First-principles data

With RPBE-D3//r2SCAN+rVV10, we obtain for acetic acid adsorbed on amorphous SiO2 with 4.1 F per nm² (0.69 intact molecules per nm²) (remark: not checked against measurements; one small patch, and a learned potential made the glass; the surface is metastable, as it has a lower form) an adsorption energy, negative when adsorption is favourable of -0.39 eV.
Calculations on the 4H polytype of SiC (P6₃mc) with tin substituted for 6.25% of its silicon atoms (3.0×10²¹ dopants per cm³) (ordered neutral h-site dopants, 4 C neighbors, undoped-host lattice (r2SCAN), site sym. 3m, w/o SOC) with HSE06 on r2SCAN geometries (remark: not checked against measurements; another form is close in energy, and other methods may prefer it) yield a v_doped/v_undoped (conduction band velocity, supercell folding corrected, at the filling level for one electron per dopant) of 0.96, a Bloch spectral weight of the unfolded CB where EF would lie if each dopant donated one electron of 95 %, a proportion of conduction-band wavefunction weight on Sn sites at EF assuming one electron per dopant of 3.5 % and a pre-doping CB weight on the replaced atom at EF for 1 e⁻ per dopant of 4.5 %.
Calculations on substitutional Na on the Sn site (Na_Sn) in rutile SnO2 [P4_2/mnm, #136] (BTE-RTA, T = 300 K, q = -3, n_def = 1e20 cm⁻³, carrier-phonon scattering not included) with r2SCAN + T-matrix and Boltzmann transport (remark: this method missed its lab check on dopants that give free carriers; the defect's scattering is probably a little low; the change in the bonds probably reaches beyond the atoms calculated) yield a cut-off frequency below which phonon modes account for 50% of the lattice heat conduction of 2.4 THz and a MFP at the 50% point of the phonon thermal conductivity accumulation function of 88 nm.
With harmonic transition-state theory on r2SCAN+rVV10//rev-vdW-DF2, we obtain for Ta(CO)4* dissociation to Ta(CO)3* + CO* on TaSi2(10-12)-Si (remark: the same calculation in rev-vdW-DF2 missed its lab check on barriers; the surface itself rearranges; the barrier may be too low, as DFT didn't follow the whole path) a log10 k_fwd (s⁻¹) at 200 °C of 9.3, a log10 k_fwd (s⁻¹) at 300 °C of 10.0 and a log10 k_fwd (s⁻¹) at 400 °C of 10.5.
Calculations on Al(Me-amd)(C2H5)2 surface species on Al/Co-terminated CoAl(110) (Me-amd: N,N'-dimethylacetamidinate) with rev-vdW-DF2 yield a vibrational zero-point energy change accompanying adsorption of 0 eV, a net adsorbate charge (Bader partitioning of the electron density) of -0.21 e, a work function shift on adsorption at 1 adsorbate per 1.6 nm² of -0.84 eV and a largest harmonic frequency of the adsorbed species of 3071 cm⁻¹.
Calculations on the gas-phase electron-impact dissociative ionization e + Mn(CO)4 → Mn(CO)3⁺ + CO + 2e with B2GP-PLYP-D3(BJ)//ωB97X-D3(BJ) (remark: not checked against measurements; a ground state's spin is unsure; spin-contaminated) yield a thermochemical threshold at 0 K of 8.64 eV.
With HSE06 hybrid DFT, we obtain for an interstitial As atom (As_i) in c-Si (chemical potentials referenced to the elemental phases) (remark: a lower state may be missing; not checked against measurements) a defect formation enthalpy with the Fermi energy at midgap of 4.00 eV, a lowest-formation-energy charge state at midgap of 0.00 e, a formation energy at the VBM for charge state +1 of 3.45 eV, a formation energy at the VBM for charge state 0 of 4.00 eV and a formation energy at the VBM for charge state -1 of 4.91 eV.
With r2SCAN + Boltzmann transport with electron-phonon scattering, we obtain for Ga2Y [P6/mmm, #191] (remark: this method missed its lab check on Hall coefficients for a constant mean free path; the lattice has imaginary phonons at 295 K in one or more functionals; the phonons aren't converged) a normal Hall coefficient at 295 K (low field along a, negative for n-type conduction) of 3.26 ×10⁻¹⁰ m³/C, a low-field ordinary RH (295 K, H ∥ c) of 4.87 ×10⁻¹⁰ m³/C, a direction-averaged ordinary low-field Hall coefficient RH at 295 K (negative for electrons) of 3.79 ×10⁻¹⁰ m³/C and a phonon-limited μH at 295 K (from directional averages) of 14 cm2/V·s.
With r2SCAN+rVV10, we obtain for the reaction butanal → C4H7O* + H* (by C-H scission) on bare (0001) face of ruthenium (1.01 nm² surface unit cell) a C–H separation at the saddle point for the bond that breaks of 1.49 angstrom, a lower bound on the imaginary frequency of the transition state of 839 cm⁻¹ and a zero-point energy correction to the transition-state energy relative to the separated reactants of -0.19 eV.
With PBEsol on r2SCAN+rVV10 geometries, we obtain for a vacuum-separated Hf0.5Zr0.5O2 (110) slab containing 2 cation planes and constructed from the tetragonal structure (space group P42/nmc) (3.6 × 3.6 × 5.2 Å cell setting, Hf/Zr ordered in alternate layers, 2 O removed per 26 Å² of each surface and 2 F added per atom removed) (remark: not checked against measurements; the film left that phase as it relaxed, and what it became depends on the search; the bare film was held to its symmetry) an energy of the exchange reaction between the bare film and HF, evolving H2O, per O replaced by 2 F (negative if exothermic) of -3.509 eV.
Calculations on the Zr self-interstitial (Zr_i) in AlZr3 [Pm-3m, #221] with RPBE (remark: not checked against measurements; its lowest form is Zr on Al's site plus Al interstitial) yield an E_f,eff (300 °C, stoichiometric composition) of 3.97 eV and a pairing energy (Zr on Al's site and Al interstitial, > 0 is attractive) of 0.51 eV.
With HSE06 hybrid DFT, we obtain for wurtzite GaN co-doped with Sr (4.17% of cation sites) and Zr (4.17% of cation sites) (zero stress, one Ga44Sr2Zr2N48 special quasirandom structure (SQS)) (remark: not checked against measurements) an electromechanical coupling coefficient k_t² of 2.6 %.
With r2SCAN+rVV10//rev-vdW-DF2, we obtain for the decomposition of surface-bound SiHF to surface-bound SiF and hydrogen adatom on W(110) (remark: the same calculation in rev-vdW-DF2 missed its lab check) a reaction barrier measured from the adsorbed reactant of 0.02 eV.
Calculations on gaseous MnCl(CO)5 (name: pentacarbonylchloromanganese) with ωB97M-V//ωB97X-D3(BJ) (remark: not checked against measurements; the double hybrid and the other functionals disagree; a ground state's spin is unsure) yield an adiabatic ionization energy (AIE) of 8.24 eV.
With r2SCAN + T-matrix and Boltzmann transport, we obtain for H on N's site in wurtzite GaN [P63mc] (neutral, H relaxed off the site, like an interstitial beside a vacancy, 1e20 defects/cm³) (remark: this method missed its lab check) a mean phonon-defect scattering rate at 1 THz (mass perturbation only) of 0.0015 ns⁻¹, a mean phonon-defect scattering rate at 1.5 THz (mass perturbation only) of 0.0074 ns⁻¹, a mean phonon-defect scattering rate at 2 THz (mass perturbation only) of 0.022 ns⁻¹, a mean phonon-defect scattering rate at 3 THz (mass perturbation only) of 0.10 ns⁻¹, a mean phonon-defect scattering rate at 4 THz (mass perturbation only) of 0.37 ns⁻¹ and a mean phonon-defect scattering rate at 6 THz (mass perturbation only) of 0.71 ns⁻¹.
With DD-r2SCAN, we obtain for an interstitial H atom (H_i) in sinoite (Si2N2O) (M_tot = 1 μ_B at q = 0, M_tot = 0 μ_B at q = -1) (remark: one charge is never the lowest (negative U); such values missed their lab check) a vertical photoluminescence energy for electron capture at charge 0 of 1.47 eV, an E_abs for electron photoemission to the conduction band from q = -1 (vertical) of 6.42 eV, a classical (Franck-Condon) emission energy for radiative hole capture at charge -1 of 1.62 eV and a vertical absorption energy for exciting a valence band electron to the defect at charge 0 of 6.58 eV.
Calculations on the band of the Ge-H stretch of GeH bonded to three Ge (one mode per cell) at the reacting site before the step I* + H* → HI(g) (at facing atoms of two dimer rows (Ge-I and Ge-H)) on (2×1)-reconstructed Ge(001) with all other surface sites left bare (2.6 nm² supercell) with DFT (PBEsol) (remark: not checked against measurements) yield an IR intensity per cell from the dynamic dipole normal to the surface of 12 km/mol.
With optB88-vdW//rev-vdW-DF2, we obtain for the reaction CNH* → CN* + H* on Si-terminated ZrSi2(021) (axes c < a < b) (remark: the same calculation in rev-vdW-DF2 missed its lab check) a reaction barrier measured from the adsorbed reactant of 0.76 eV.
Calculations on a vacuum-separated ZrO2 (101) slab containing 8 cation planes and constructed from the non-centrosymmetric orthorhombic structure (space group Pca2_1) (polar direction c, 37 Å² surface cell with 1 H⁺ attached to the negative face and 1 NH2⁻ to the positive face) with r2SCAN+rVV10 (remark: not checked against measurements) yield a cation sublattice layer spacing L7–L8 (L1 at the positive face of the polarization P) of 1.637 angstrom.
Measurements on Ni2LaAsN (Cmcm) find a = 3.716, b = 11.415, c = 6.979 Å (300 K, powder X-ray diffraction, on the paper's own axes). With r2SCAN meta-GGA, we obtain for Ni2LaAsN [Cmcm, #63] (setting with a shortest and b longest) a lattice parameter a of 3.705 angstrom, a lattice constant b of 11.371 angstrom and a lattice constant c of 6.917 angstrom.
With LAK with a full core hole on r2SCAN geometries, we obtain for an O atom (of a hydroxyl; neighbours Ga at 1.90 Å (which has 4 O), Zn at 1.99 Å (4 O); H at 0.966 Å; 0.97 Å from the defect) at interstitial H (charge +1; as a hydroxyl; nearest metals Ga at 2.4 Å, Zn at 2.5 Å, Zn at 2.6 Å, Zn at 3.1 Å and Ga at 3.2 Å) in amorphous In-Ga-Zn-O (In:Ga:Zn = 5:1:3) (remark: such values missed their lab check; a learned potential made the glass; includes a lasting rearrangement of the glass) a shift in the O K-edge absorption threshold with respect to the same atom without the defect of 1.47 eV and an O K-edge XAS centroid shift vs. the same atom in the defect-free structure of 0.84 eV.
Calculations on the gas-phase reaction SbBr → Sb + Br with a collision-limit estimate on r2SCAN-D4//PBE0-D3(BJ) (remark: not checked against measurements) yield a log10 of the upper-bound first-order rate constant (s⁻¹) in the high-pressure limit at 200 °C of -14.9, a log10 of the upper-bound first-order rate constant (s⁻¹) in the high-pressure limit at 300 °C of -9.8 and a log10 of the upper-bound first-order rate constant (s⁻¹) in the high-pressure limit at 400 °C of -6.2.
With HSE06 hybrid DFT, we obtain for substitutional Be on the Al site paired with an Al vacancy (Be_Al–V_Al) in wurtzite AlN (M_tot = 0 μ_B at q = -2, M_tot = 1 μ_B at q = -3) (remark: the spin is unsure; may be a broken-symmetry spin state; the pair isn't bound at some charges; such energies were too low in their lab check) a vertical photoluminescence energy for electron capture at charge -2 of 1.97 eV, an E_abs for electron photoemission to the conduction band from q = -3 (vertical) of 3.48 eV, a classical (Franck-Condon) emission energy for radiative hole capture at charge -3 of 2.11 eV and a vertical absorption energy for exciting a valence band electron to the defect at charge -2 of 3.62 eV.
Calculations on interstitial oxygen in amorphous gallium zinc oxide (Ga:Zn = 2:1) (incorporated as peroxide when the defect charge is 0, one O forming bonds of 1.85 and 1.97 Å to Ga, the other of 2.03 Å to Zn and 2.13 Å to Ga) with HSE06 hybrid DFT (remark: a learned potential made the glass; not checked against measurements, and a related check on crystals missed; one site in one model) yield a transition level ε(0/2-) measured from the VBM of 1.36 eV.